DFT results

r2SCAN meta-GGA gives SrIn2P2 in P63/mmc a bulk elastic modulus of 57 GPa.
r2SCAN meta-GGA gives SrAuZn2Ge in I4mm a bulk elastic modulus of 73 GPa.
r2SCAN meta-GGA predicts that Ni₃InN in Pm3̄m, no. 221 has a bulk elastic modulus of 203 GPa.
In the lab, Mg2GeO4 (Pnma) shows a bulk modulus of 120 GPa (Brillouin spectroscopy). r2SCAN meta-GGA predicts that Mg₂GeO₄ (magnesium orthogermanate) in P3̄m1, no. 164 has a bulk elastic modulus of 120 GPa.
r2SCAN meta-GGA gives AlAsO₃ (aluminum arsenite) in R3̄, no. 148 a bulk elastic modulus of 43 GPa.
r2SCAN meta-GGA predicts that Zr₂ZnC in Cmcm, no. 63 has a bulk elastic modulus of 134 GPa.
r2SCAN meta-GGA predicts that Y3Au in Pnma has a bulk elastic modulus of 52 GPa.
r2SCAN meta-GGA gives Ta₃W₁₃ in Pm3̄m, no. 221 a bulk elastic modulus of 299 GPa.
r2SCAN meta-GGA gives MgGaO(PO₄) in C2/c, no. 15 a bulk elastic modulus of 164 GPa.
r2SCAN meta-GGA gives FeCo₃Al₂ in P3̄m1, no. 164 a bulk elastic modulus of 192 GPa.
r2SCAN meta-GGA predicts that Mn₂₃C₆ in Fm3̄m, no. 225 has a bulk elastic modulus of 156 GPa.
When AlPO4 (phase not stated) is measured, the bulk modulus is 36 GPa. r2SCAN meta-GGA gives AlVO4-type aluminium phosphate a bulk elastic modulus of 144 GPa.